YRu2Cu3 (space group P6/mmm) by PET-OMat-S (machine-learned potential) (remark: without LO-TO splitting) -> highest Γ-point phonon frequency 291 1/cm
Li3ReH6 (space group Fm-3m) by PET-OMat-S (machine-learned potential) (remark: without LO-TO splitting) -> highest Γ-point phonon frequency 2103 1/cm
PbSrK2I6 (space group Fm-3m, No. 225) by PET-OMAD-S (machine-learned potential) (remark: without LO-TO splitting) -> highest Γ-point phonon frequency 135 1/cm
Ni4Pt2Pd (space group C2/m, No. 12) by PET-OMat-S (machine-learned potential) (remark: without LO-TO splitting) -> highest Γ-point phonon frequency 252 1/cm
ZrAg2Ga (space group Fm-3m) by SOGGA (remark: without LO-TO splitting) -> highest Γ-point phonon frequency 179 1/cm
Gd3SnN (space group Pm-3m) by MACE-MPA-0 (machine-learned potential) (remark: without LO-TO splitting) -> highest Γ-point phonon frequency 280 1/cm
ZnSiN2 (space group R3m, No. 160), lattice fixed to that of ZnGeN2 by PET-MAD-S 1.6 (machine-learned potential) (remark: without LO-TO splitting) -> highest Γ-point phonon frequency 952 1/cm
Fe4Au2Pd (space group Cmmm, No. 65) by PET-OMat-S (machine-learned potential) (remark: without LO-TO splitting) -> highest Γ-point phonon frequency 242 1/cm
MgSiBi2 (space group P4/mmm, No. 123) by PET-OMat-S (machine-learned potential) (remark: without LO-TO splitting) -> highest Γ-point phonon frequency 146 1/cm
ordered Ba0.5Ca0.5NbO3 (space group P4/mmm, No. 123) by SevenNet-0 (machine-learned potential) (remark: without LO-TO splitting) -> highest Γ-point phonon frequency 658 1/cm
AlBN2 (space group P3m1), +0.75% biaxial strain in the (0001) plane by DFT-PBEsol (remark: without LO-TO splitting) -> highest Γ-point phonon frequency 1017 1/cm
GaLiSe2 (space group P-4m2, No. 115) by SevenNet-0 (machine-learned potential) (remark: without LO-TO splitting) -> highest Γ-point phonon frequency 291 1/cm
rhombohedral perovskite NbKO3, biaxial ε∥ = +2%, (10-10) plane by DFT-PBEsol (remark: without LO-TO splitting) -> highest Γ-point phonon frequency 599 1/cm [measured: unstrained NbKO3 (R3m): highest zone-centre phonon = 600 cm⁻¹ (A1(TO) frequency)]
AgAuNiIn (space group P3m1) by DFT-PBEsol (remark: without LO-TO splitting) -> highest Γ-point phonon frequency 239 1/cm
IrSnTe (space group P21/c) by SevenNet-l3i5 (machine-learned potential) (remark: without LO-TO splitting) -> highest Γ-point phonon frequency 190 1/cm
C18H14O2S2 (space group P-1), at 1 GPa by PET-MAD-S 1.6+D3(BJ) (machine-learned potential) (remark: without LO-TO splitting) -> highest Γ-point phonon frequency 3209 1/cm